Simulation summary

We ran r²SCAN on hexagonal Mg-Co-Sn compound Mg2CoSn in P6_3/mmc, #194 (+0.5% isotropic strain within the (0001) plane) and found that its electronic density of states near the Fermi level (within about 0.2 eV) is 0.573 states/eV per atom, its ΔE vs. the undeformed cell is 0.762 meV/atom and its mean biaxial stress (tension positive) is 1.113 GPa.

When trigonal Ti-Ru compound Ti2Ru in P-3m1, #164 is calculated with revTPSS (remark: doubtful: it includes the strain energy of another functional's geometry), the heat of formation is -0.45 eV/atom.

We ran MS1 on D019 Ti3In and found that its cell volume per atom is 18.0 Å3/atom.

Measurements on NbCo2Al (Fm-3m) at ambient pressure find an ordered moment of 0.67 μB (for Co). When Heusler NbCo2Al (external pressure of 2 GPa) is calculated with GAM, the electronic density of states near the Fermi level (within about 0.2 eV) is 0.253 states/eV per atom, the ⟨vF⟩ is 3.580 10⁵ m/s, the near-EF spin polarization is 93.94 % and the maximum local spin moment is 1.145 Bohr magnetons.

When Gd3SbO7 in Cmcm is calculated with MACE-MPA-0 (machine-learned potential), the heat of formation is -3.09 eV/atom.

We ran HSE06 on orthorhombic molybdenum titanium selenide MoTiSe4 in Cmmm, #65 (remark: doubtful: it includes the strain energy of another functional's geometry) and found that its heat of formation is -0.62 eV/atom.

We ran rVV10 on tetragonal La-Co-In compound La2CoIn8 in P4/mmm, #123 (remark: doubtful: it includes the strain energy of another functional's geometry) and found that its heat of formation is -0.32 eV/atom.

When FeB-type TiSi (shear strain of +6.75% between the [001] and [010] directions) is calculated with PBEsol, the electronic density of states near the Fermi level (within about 0.2 eV) is 0.312 states/eV per atom, the ΔE vs. the undeformed cell is 20.34 meV/atom and the shear stress σs is 6.585 GPa.

When cubic potassium sodium manganese hydride KNaMnH6 in F-43m, #216 is calculated with LDA (remark: doubtful), the mh* (harmonic average over directions) is 1.788 m_0.

In experiments on Ni (Fm-3m), the shear modulus is 76 GPa (electroformed), the Young's modulus is 207 GPa (bulk), the C11 is 250.8 GPa (fcc, single crystal, 300 K, adiabatic), the C12 is 150 GPa (fcc, single crystal, 300 K), the C44 is 124 GPa (fcc, single crystal) and the Poisson's ratio is 0.312 (293 K, unmagnetised, soft). When fcc Ni is calculated with CHGNet 0.3.0 (machine-learned potential), the polycrystalline shear modulus in the Voigt-Reuss-Hill approximation is 68.72 GPa, the VRH-averaged elastic modulus E is 186.4 GPa, the elastic stiffness c11 is 268.6 GPa, the elastic stiffness c12 is 189.8 GPa, the elastic stiffness c44 is 99.70 GPa and the polycrystalline Poisson's ratio ν (Hill average) is 0.356.

We ran PBEsol on orthorhombic titanium nickel silicide TiNiSi2 in Pmn2_1, #31 and found that its heat of formation is -0.64 eV/atom.

When tetragonal lithium cadmium tin sulfide Li2CdSnS4 in I-42m, #121 is calculated with PBEsol, the heat of formation is -0.86 eV/atom.

We ran PBEsol on InY2Pd3 in P4/mmm and found that its heat of formation is -0.76 eV/atom.

We ran r²SCAN on monoclinic MgZn2InGaO6 in Pm, #6 (+0.5% isotropic strain within the (001) plane) and found that its longest In bond length in the first coordination shell is 2.246 Å and its strain perpendicular to the (001) plane is -0.424 %.

We ran BLYP on Co4PtPd2Ni3 in P4mm and found that its calculated band gap Eg is 0.00 eV.

When monoclinic Ni-Ag-Au compound Ni8AgAu in P2/m, #10 is calculated with r²SCAN, the mean distance between the nickel site and the 12 closest atoms is 2.558 Å.